First-principles data

hexagonal zinc telluride (ZnTe) (P6422, #181) / PBE / E − E_ZB: 153.4 meV per atom
tetragonal SnPbSi6 (P-42m, #111) / LDA / formation energy from the elements: 0.19 eV atom⁻¹
In5PAs2Sb2 (R3m) / PBE (remark: doubtful) / DOS within ~0.2 eV of E_F: 0.041 states/eV per atom
tetragonal barium acetylide (BaC2) (I4/mmm, #139), at the lattice parameters of SrC2 / PBEsol / static dielectric constant: 10.2
trigonal ordered Sc0.5Al0.5N (P3m1, #156), at the lattice parameters of GaAlN2 / LDA / avg. NN distance r_NN: 1.856 angstrom / average distance from the Sc site to its 4 nearest neighbors: 1.961 angstrom
trigonal TaNb2N3 (P-3m1, #164) / PBE / cell parameter a: 3.131 angstrom / c-axis lattice parameter: 7.634 angstrom / crystal density: 10.47 g/cm³ / avg. NN distance r_NN: 2.201 angstrom
cubic NaCd2 (Fd-3m, #227) / SevenNet-l3i5 (machine-learned potential) / minimum optical phonon frequency ω_min at the Γ point (imaginary modes negative): 40.66 1/cm
rhombohedral HgZnSTe (R3m, #160), P = 2 GPa / Stillinger-Weber (force field) / average volume per atom: 25.9 Å3/atom
monoclinic GaAlN2O8 (C2, #5) / HSE06@PBE / calculated bandgap: 6.24 eV
trigonal AgSbOS (P3m1, #156) / MACE-MPA-0 (machine-learned potential) (remark: doubtful: it relaxed to a cell whose proportions differ from the given one's by over 8%; without LO-TO splitting) / highest optical phonon frequency at Γ: 290 1/cm
Ta (Im-3m) / SevenNet-0 (machine-learned potential) / aggregate compressional wave velocity V_P: 3.598 km s⁻¹ / polycrystalline transverse sound velocity: 0.811 km s⁻¹ / Θ_D (elastic): 104.7 K [experiment: longitudinal speed of sound 4.24 km/s (293 K), transverse speed of sound 2040 m/s (polycrystal), Debye temperature 245 K (bcc, calorimetric, approximate)]
orthorhombic tungsten dioxydichloride (WO2Cl2) (Pmc21, #26), uniaxial ε_[100] = -3%, ε_⊥ = 0 / r2SCAN+rVV10 / calculated bandgap: 2.11 eV [experiment: unstrained WO2Cl2 (Cc): band gap 2.8 eV (UV-vis diffuse reflectance)]
Ge3C (P-4m2) / PBE / minimum optical phonon frequency ω_min at the Γ point (imaginary modes negative): 99.68 1/cm
orthorhombic InB2N3 (Fmm2, #42) / rev-vdW-DF2 / formation energy from the elements: -0.62 eV atom⁻¹
trigonal Hf3TiAl2C2 (P-3m1, #164), biaxial ε_∥ = -0.75%, (0001) plane / PET-OMAD-S (machine-learned potential) / strain energy: 1.559 meV per atom / ⟨σ_∥⟩ (tension positive): -2.135 GPa
tetragonal PbTi2SnO6 (P4/mmm, #123), P = 4.5 GPa / r²SCAN (remark: doubtful) / electron band mass: 0.69 m_e
monoclinic Sn2Sb2Se5 (Cm, #8), uniaxial ε_[100] = -3%, ε_⊥ = 0 / PBE / calculated bandgap: 0.00 eV
trigonal NaFe2O3 (P-3m1, #164) / PBE (remark: not the ground state) / calculated bandgap: 0.00 eV
monoclinic GeSi2O6 (C2, #5) / PBEsol / average volume per atom: 13.1 Å3/atom
orthorhombic SnSi2Ge3 (Imm2, #44), uniaxial strain ε = -3% along [010] / LDA / cell parameter a: 4.019 angstrom / lattice parameter b: 11.67 angstrom / c-axis lattice parameter: 5.749 angstrom / crystal density: 4.837 g/cm³ / avg. NN distance r_NN: 2.392 angstrom / shortest Si–X distance (X in the first shell): 2.353 angstrom
tetragonal ordered Cd0.25Hg0.75Br2 (P-42m, #111) / PET-OMat-S+D3(BJ) (machine-learned potential) / formation energy from the elements: -0.77 eV atom⁻¹
orthorhombic FeAlF5 (Immm, #71) / vdW-DF2 / average volume per atom: 12.7 Å3/atom [experiment: volume 11.71 Å³/atom (diffraction)]
tetragonal InGa3Al2N6 (P-4m2, #115) / PBE / elastic stiffness coefficient c33: 240.3 GPa / elastic stiffness coefficient c44: 128.8 GPa
tetragonal Ca2ZrTiO6 (P4/mmm, #123) / PBE+U / calculated bandgap: 2.13 eV